With r2SCAN, we obtain for orthorhombic K2Hg2O2(O2) [Cmmm] a calculated band gap of 0.4 eV. Calculations on monoclinic AuVSe2 [P2_1/m] with r2SCAN+rVV10 yield a calculated band gap of 0.0 eV. Calculations on triclinic NaMn3AlO8 [P-1] with HSE06 yield a calculated band gap of 3.5 eV. With r2SCAN, we obtain for Na2Ca2Nb6W3Te3O36 [P-3m1] a calculated band gap of 2.1 eV. With r2SCAN+U, we obtain for tetragonal Ba8Y4CuW3O24 [I4/mmm] a calculated band gap of 1.5 eV. With HSE06, we obtain for rhombohedral BaYScZrO6 [R3] a calculated band gap of 5.9 eV. Calculations on TaZn [P63/mmc] with r2SCAN yield a calculated band gap of 0.0 eV. Calculations on V3FeNi2Si3 [Amm2] with r2SCAN yield a calculated band gap of 0.0 eV. With r2SCAN+rVV10, we obtain for CrSi2O2N3 [Imm2] a calculated band gap of 3.2 eV. Calculations on SrTiInSi2 [P-1] with r2SCAN yield a calculated band gap of 0.0 eV. With HSE06, we obtain for monoclinic MnFeIn2O6 [P2_1/c] a calculated band gap of 2.2 eV. Calculations on hexagonal Nb12Mn12Ge3Si5B4 [P-6] with r2SCAN yield a calculated band gap of 0.0 eV. Experimentally, BaZrS3 (Pnma) has a band gap of 1.81 eV (distorted perovskite, ceramic, 300 K, photoluminescence). Calculations on perovskite BaZrS3 [Pnma] with G0W0 with spin-orbit coupling yield a calculated band gap of 2.0 eV. Calculations on orthorhombic iron diboride [Pmmn] with r2SCAN yield a calculated band gap of 0.0 eV. Calculations on SrCa2C3O [Pnma] with HSE06 yield a calculated band gap of 1.6 eV. Calculations on CrSeI [P-3m1] with r2SCAN+rVV10 yield a calculated band gap of 0.2 eV. With GW (G0W0 from r2SCAN), we obtain for monoclinic LiMg2Si4N7 [P2_1] a calculated band gap of 6.3 eV. With HSE06, we obtain for rhombohedral PrCuO3 [R-3c] (remark: 4f levels left out) a calculated band gap of 1.9 eV. Calculations on triclinic BaSn2O5 [P-1] (NM calculation) with r2SCAN yield a calculated band gap of 3.1 eV. Calculations on Mg2Os2O7 [I4122] with HSE06 yield a calculated band gap of 1.8 eV. With HSE06+D3, we obtain for rhombohedral C2NF3 [R3m] a calculated band gap of 9.1 eV. Calculations on Nb5Si2 [P21/m] with r2SCAN yield a calculated band gap of 0.0 eV. With r2SCAN+U, we obtain for NiV2O6 [P21/c] a calculated band gap of 2.1 eV. Calculations on hexagonal Al(IO3)F2 [P6_3] with HSE06 yield a calculated band gap of 4.3 eV.